Computed values

formula	space group	system	theory	remark	result	measured
monoclinic Sn$_{6}$S$_{5}$Te	C2/m	-	HSE06	-	calculated E$_{gap}$ 0.0 eV	-
Mg2HgZn2Se5	R3m	-	vdW-DF3-opt2	-	calculated E$_{gap}$ 0.5 eV	-
triclinic Sn$_{3}$SiS$_{4}$Te$_{4}$	P1	-	r2SCAN+D3(BJ)	-	mean separation ⟨d⟩ between tin and its 2 closest neighbors 2.442 Å	-
Co6ZnGaSn4	P6/mmm	on the lattice of Co6ZnGaGe4	HSE06	doubtful: the cells may be in different spin or electronic states, so their differences needn't come from the stated change	mean density of states in a window of roughly ±0.4 eV centred on E$_{F}$ 0.267 states/eV per atom; maximum local spin moment 1.197 μB	-
tetragonal NbRu$_{3}$	I4/mmm	-	r²SCAN	-	electrical resistivity at 300 K 18 μΩ cm	-
In4GaP3As2	Imm2	-	r²SCAN	-	hole effective mass m$_{h}$* harmonically averaged over directions 0.125 m₀	-
orthorhombic BaMgO$_{2}$	Pnma	-	PET-OMat-S (machine-learned potential)	-	volume per atom 16 Å3/atom	-
rhombohedral La$_{2}$RuZn$_{3}$	R-3m	-	HSE06	doubtful: it includes the strain energy of another functional's geometry	ΔE$_{f}$ -0.3 eV/atom	-
NbPdGe	P-62m	-	optB88-vdW	-	volume per atom 16 Å3/atom	-
trigonal ZrTiC$_{2}$	P-3m1	-	PET-OMat-S (machine-learned potential)	-	bulk modulus K 230 GPa	-
SbGa3N2As2	P3m1	-	PET-MAD-S 1.6 (machine-learned potential)	doubtful: this method may have relaxed the cell to another structure than the given one	elastic tensor component C$_{44}$ 13.02 GPa	-
orthorhombic PdAu$_{5}$	Cmmm	-	AM05	-	mean density of states in a window of roughly ±0.2 eV centred on E$_{F}$ 0.307 states/eV per atom	-
orthorhombic Y$_{2}$AgGa	Amm2	-	MACE-MPA-0 (machine-learned potential)	without LO-TO splitting	highest Γ-point phonon frequency 146 cm^-1	-
tetragonal CaZnN	P4$_{2}$/mmc	-	PBEsol	-	min. optical phonon freq. at Γ (imag. as negative) 55.81 cm^-1	-
rhombohedral CdGaAsSe	R3m	with the lattice vectors of CdGaAsS	HSE06	-	calculated E$_{gap}$ 1.3 eV	-
tetragonal Zr$_{4}$AgAl$_{3}$	I4/mmm	-	PET-OMat-S (machine-learned potential)	-	G$_{H}$ 34.71 GPa; Hill Young's modulus E$_{H}$ 93.15 GPa; elastic tensor component C$_{11}$ 131.2 GPa; elastic tensor component C$_{12}$ 70.12 GPa; elastic tensor component C$_{13}$ 89.82 GPa; elastic tensor component C$_{33}$ 123.0 GPa	-
Au2Ag2In3Sn5	Fmm2	-	PBEsol	-	mean density of states in a window of roughly ±0.4 eV centred on E$_{F}$ 0.386 states/eV per atom; highest Γ-point phonon frequency of the simulation cell 150.8 cm^-1; mixing energy relative to AuAgIn$_{4}$ and AuAgSn$_{4}$ in the P4/mmm structure -4.268 meV atom⁻¹	-
Pb2Hg2Zn3Te7	R3m	-	r2SCAN+rVV10	-	ΔE$_{f}$ -0.3 eV/atom	-
tetragonal W$_{2}$Ni$_{4}$Al$_{3}$Ge$_{3}$	I4/mmm	-	r²SCAN	-	calculated E$_{gap}$ 0.0 eV	-
CdSnGe2P4	I-4	-	LDA	-	mean density of states in a window of roughly ±0.2 eV centred on E$_{F}$ 0.328 states/eV per atom	-
orthorhombic Sc$_{3}$SbTe$_{2}$	Immm	-	PBEsol	-	bulk modulus K 70 GPa	-
tetragonal Pd$_{2}$AlGa	P4/mmm	-	HSE06	-	calculated E$_{gap}$ 0.0 eV	-
cubic Ti$_{6}$ZnSi	Pm-3	-	PET-OMAD-S (machine-learned potential)	without LO-TO splitting	highest Γ-point phonon frequency 278 cm^-1	-
tetragonal MgAg$_{2}$SiTe$_{4}$	I-42m	-3% isotropic strain within the (100) plane	MACE-MPA-0 (machine-learned potential)	-	min. optical phonon freq. at Γ (imag. as negative) 30.60 cm^-1	-
c-hafnium(IV) nitride	-	-	DD-r2SCANH	-	calculated E$_{gap}$ 1.9 eV	band gap 1.8 eV (at an unstated temperature, by x-ray absorption and emission)
tetragonal Sr$_{2}$CoAuO	P4/mmm	-	r²SCAN	-	min. optical phonon freq. at Γ (imag. as negative) 53.01 cm^-1	-
hexagonal YHBr$_{2}$	P6$_{3}$/mmc	-1.2% isotropic strain within the (0001) plane	B3PW91	-	calculated minimum direct energy gap 5.100 eV	-
hexagonal CrNi$_{5}$	P-62m	-	PBEsol	-	volume per atom 10 Å3/atom	-
monoclinic Na$_{2}$ThSnS$_{4}$	P2/m	-	PET-MAD-S 1.6 (machine-learned potential)	-	min. optical phonon freq. at Γ (imag. as negative) 46.01 cm^-1	-
tetragonal WAl	P4/nmm	with the lattice vectors of WSi	HSE06	-	mean density of states in a window of roughly ±0.2 eV centred on E$_{F}$ 0.309 states/eV per atom; mean Fermi velocity ⟨v$_{F}$⟩ 6.512 10⁵ m/s	-
LaY2Si6	R-3m	-	PET-OMat-S (machine-learned potential)	-	volume per atom 20 Å3/atom	-
hexagonal Ti$_{2}$RuMoN$_{4}$	P-6m2	with the lattice vectors of Ti$_{2}$NbMoN$_{4}$	HSE12+SOC	-	mean density of states in a window of roughly ±0.2 eV centred on E$_{F}$ 0.391 states/eV per atom	-